Calculated properties

With DFT (PBEsol), we obtain for Heusler Co$_2$GaTa (biaxially strained by -3.6% in the (001) plane) a cell volume per atom of 12.6 Å³/atom. As measured, unstrained Co2GaTa (Fm-3m) has a volume of 12.99 Å³/atom (diffraction).
Calculations on Mg2Sn2PAs3 (C2) with DFT (PBEsol) yield a cell volume per atom of 26.8 Å³/atom.
Calculations on tetragonal AgInTiZn (P4mm) with HSE06 hybrid DFT yield a cell volume per atom of 17.6 Å³/atom.
Calculations on trigonal PtS$_6$SnZr (P3m1) with HSE06+D3(BJ) yield a cell volume per atom of 20.1 Å³/atom.
With DFT (PBEsol), we obtain for Nb2V4N3 (C2) a cell volume per atom of 11.2 Å³/atom.
With r2SCAN meta-GGA, we obtain for InBiS2 (P2/c) a cell volume per atom of 25.8 Å³/atom.
Calculations on InAl3Ga2N6 (Cm) with DFT (PBEsol) yield a cell volume per atom of 11.5 Å³/atom.
With PET-OMAD-S+D3(BJ) (machine-learned potential), we obtain for Ba2SSe (R-3m) (-2.4% uniaxial strain along [0001]) a cell volume per atom of 32.1 Å³/atom.
Calculations on orthorhombic Au$_5$Cr (Cmmm) (biaxially strained by -1.5% in the (001) plane) with r2SCAN meta-GGA yield a cell volume per atom of 17.1 Å³/atom.
Calculations on V2Te (P4/nmm) with vdW-DF3-opt2 yield a cell volume per atom of 18.1 Å³/atom.
With DFT (PBEsol), we obtain for tetragonal InRh$_2$V$_2$Zn (P4mm) a cell volume per atom of 14.8 Å³/atom.
Calculations on Ti3Mn (Immm) (at 4.5 GPa) with r2SCAN meta-GGA yield a cell volume per atom of 14.7 Å³/atom.
With mBEEF, we obtain for Pt7In (Fm-3m) a cell volume per atom of 15.1 Å³/atom.
With r2SCAN+SOC, we obtain for orthorhombic dicadmium stannate (biaxially strained by -2.4% in the (100) plane) a cell volume per atom of 12.3 Å³/atom. Experimentally, unstrained Cd2SnO4 (Pbam) has a volume of 12.51 Å³/atom (diffraction).
Calculations on tetragonal As$_2$KTa (I$\bar{4}$2d) with r2SCAN meta-GGA yield a cell volume per atom of 33.7 Å³/atom.
Calculations on tetragonal HfO$_8$TiZr$_2$ (I$\bar{4}$2m) (biaxially strained by +2% in the (001) plane) with r2SCAN meta-GGA yield a cell volume per atom of 11.3 Å³/atom.
With r2SCAN meta-GGA, we obtain for cubic Ag$_3$Se$_4$V (P$\bar{4}$3m) a cell volume per atom of 29.2 Å³/atom.
With r2SCAN+SOC, we obtain for monoclinic As$_3$La$_6$P (Cm) a cell volume per atom of 33.6 Å³/atom.
Calculations on LiGaTe2 (R-3m) with PET-MAD-S 1.6 (machine-learned potential) yield a cell volume per atom of 24.6 Å³/atom.
With HSEsol, we obtain for orthorhombic AgCuLa$_4$Mg$_6$ (Fmm2) a cell volume per atom of 26.0 Å³/atom.
Calculations on monoclinic Ag$_2$GeHgSe$_3$Te (Cm) with DFT (PBEsol) yield a cell volume per atom of 27.0 Å³/atom.
Calculations on InGaAs2 (Cm) with DFT (PBEsol) yield a cell volume per atom of 25.3 Å³/atom.
With r2SCAN meta-GGA, we obtain for rock-salt TaC (Fm-3m) (+3% uniaxial strain along [111]) a cell volume per atom of 11.3 Å³/atom. Experimentally, unstrained TaC (Fm-3m) has a volume of 11.04 Å³/atom (diffraction).
With PET-OMAD-S (machine-learned potential), we obtain for SrCaRu4P4 (Cmmm) a cell volume per atom of 16.7 Å³/atom.
Calculations on NiSe2 (P-3m1) with DFT-LDA yield a cell volume per atom of 16.7 Å³/atom. Experiment gives NiSe2 (Pa-3) a volume of 17.65 Å³/atom (diffraction).
With vdW-DF2, we obtain for B19 MoIr (Pmma) (-1% biaxial strain in the (001) plane) a cell volume per atom of 15.9 Å³/atom. In the lab, unstrained MoIr (Pmma) shows a volume of 14.64 Å³/atom (diffraction).
With HSE06 hybrid DFT, we obtain for tetragonal lutetium nickel borocarbide (LuNi$_2$B$_2$C) (I4/mmm) (under uniaxial strain of +1% in the [001] direction) a cell volume per atom of 10.4 Å³/atom.
Calculations on cubic IrMo$_3$ (Pm$\bar{3}$n) with MACE-MPA-0 (machine-learned potential) yield a cell volume per atom of 15.2 Å³/atom.
Calculations on orthorhombic CaPd$_2$ (Imma) with PET-OMat-S (machine-learned potential) yield a cell volume per atom of 20.7 Å³/atom.
Calculations on rhombohedral chromium gallium carbide (Cr$_2$GaC) (R3m) with DFT (PBEsol) yield a cell volume per atom of 10.7 Å³/atom.
Calculations on tetragonal Br$_4$FeLi (I$\bar{4}$) with HISS yield a cell volume per atom of 34.2 Å³/atom.
Calculations on monoclinic copper indium oxide (CuInO$_2$) (C2/m) with DFT (PBEsol) (remark: doubtful: it relaxed to a cell whose proportions differ from the given one's by over 8%) yield a cell volume per atom of 13.7 Å³/atom. In the lab, CuInO2 (R-3m) shows a volume of 13.60 Å³/atom (diffraction).